Computed values

At the PBE+D3(BJ) level, monoclinic ordered AsSbS1.5Te1.5 (No. 8) shows a crystallographic density Dx of 5.730 g cm⁻³, an average nearest-neighbor distance ⟨dNN⟩ of 2.683 Å, a lattice parameter a of 19.07 Å, a cell parameter along the b axis of 3.944 Å, a c-axis lattice parameter of 6.794 Å and a β angle of the conventional unit cell of 98.28 °.

According to GGA-PBEsol, antiperovskite CdCNi3 (Pm-3m) has a crystallographic density Dx of 9.014 g cm⁻³, an average nearest-neighbor distance ⟨dNN⟩ of 2.063 Å, a lattice parameter a of 3.811 Å and an average distance from the Cd site to its 12 nearest neighbors of 2.695 Å. In experiments on CdCNi3 (Pm-3m), a = 3.844 Å (powder).

At the GGA-PBE level, tetragonal SnTiBa2O6 (No. 123) (under biaxial strain of +1.5% in the (001) plane) shows a cell volume per atom of 14.2 A^3/atom.

At the PET-OMAD-S (machine-learned potential) level, tetragonal InZn2AgSe4 (No. 121) shows an E_form of -0.51 eV/atom.